DFT results

At the DFT-LDA level, orthorhombic ordered PdSn₀.₅Ge₀.₅ (space group Pmn2₁) (uniaxially strained by -1% along [100]) shows a DOS near EF (about ±0.2 eV) of 0.233 states/eV per atom, an E_strained − E_unstrained of 0.317 meV atom⁻¹ and a uniaxial stress (tension positive) of -0.527 GPa.
At the PW91 level, rhombohedral Li₁₆Nb₂N₈O (space group R3̄) shows an orientationally averaged effective hole mass (harmonic average) of 2.916 m0.
At the GGA-PBEsol level, orthorhombic Y₃Ag₂AuMg₃ (space group Amm2) shows a calculated E_gap of 0.00 eV.
In experiments on SnSe (Pnma), the smallest direct gap is 1.05 eV (orthorhombic layered Pmcn, 300 K, polarised white-light reflection/transmission). According to GW (G0W0 from PBE), α-tin selenide (space group Pnma) has a calculated smallest direct gap of 0.919 eV.